Simulation summary

We ran HSE06@PBE on CsBe2BO3F2 in R32, no. 155 and found that its calculated width of the largest electronic gap close to EF is 7.650 eV and its calculated gap between the highest occupied and lowest unoccupied levels is 7.650 eV. Experimentally, it has an optical gap of 8.23 eV (UV absorption edge).
We ran r2SCAN on C14 ScRu2 and found that its average DOS within approximately ±0.4 eV of the Fermi level is 0.964 states/eV per atom.
When HfTi2SiO8 in Pm, no. 6 is calculated with PBEsol, the formation energy per atom is -3.05 eV atom⁻¹.
When YInAl2O6 in Imm2, no. 44 is calculated with PBE, the mean atomic volume is 10.4 Å³ per atom.
When the ordered Cd0.8Zn0.2Te (100) surface in Imm2, no. 44 (9.2 Å thick layer) is calculated with PBEsol (remark: doubtful: it includes the strain energy of another functional's geometry), the surface energy per unit area is 0.31 J m-2.
We ran AM05 on the (11-20) surface of AlB2-type ScB2 in P6/mmm (9.4 Å film) (remark: doubtful) and found that its average DOS within approximately ±0.2 eV of the Fermi level is 0.433 states/eV per atom.
When the Sc2GaN3 (10-10) surface in P-3m1, no. 164 (8.2 Å thick layer) is calculated with PET-OMAD-S (machine-learned potential), the surface energy per unit area is 2.80 J m-2.
When the AlBN2 (010) surface in Pmc2_1, no. 26 (15.0 Å thick layer) is calculated with TPSS (remark: doubtful: it includes the strain energy of another functional's geometry), the surface energy per unit area is 2.88 J m-2.
We ran r2SCAN on Hf on the Ta site in ordered Ta0.4Nb0.6N in P-6m2, no. 187 (1 out of 8) (remark: doubtful) and found that its average DOS within approximately ±0.4 eV of the Fermi level is 0.138 states/eV per atom.
We ran PBEsol on the (001) surface of TiB in Pnma (9.1 Å film) and found that its surface energy per unit area is 3.40 J m-2.
We ran vdW-DF-cx on the L12 NbCo3 (111) surface (8.3 Å thick layer) and found that its average DOS within approximately ±0.2 eV of the Fermi level is 1.626 states/eV per atom.
When a sheet of PdSeO3 in P21/m (1 layer) is calculated with rev-vdW-DF2, the cleaving energy is 0.40 J m-2.
We ran LDA on a neutral C interstitial defect in IrRh2Al3 in Cmmm, no. 65 (24-atom supercell) and found that its displacement d_max of the most displaced host atom is 0.356 angstrom.
We ran r2SCAN+rVV10 on the (010) surface of In2GaSb3 in Imm2 (20.3 Å film) (remark: doubtful: it includes the strain energy of another functional's geometry) and found that its surface energy per unit area is 0.58 J m-2.
When the PdNiGe (010) surface in Amm2, no. 38 (11.1 Å thick layer) is calculated with r2SCAN, the calculated E_gap is 0.00 eV.
When ordered KAl0.5In0.5Te2 in I-42m, no. 121 is calculated with r2SCAN, the conduction-band effective mass is 0.36 m₀.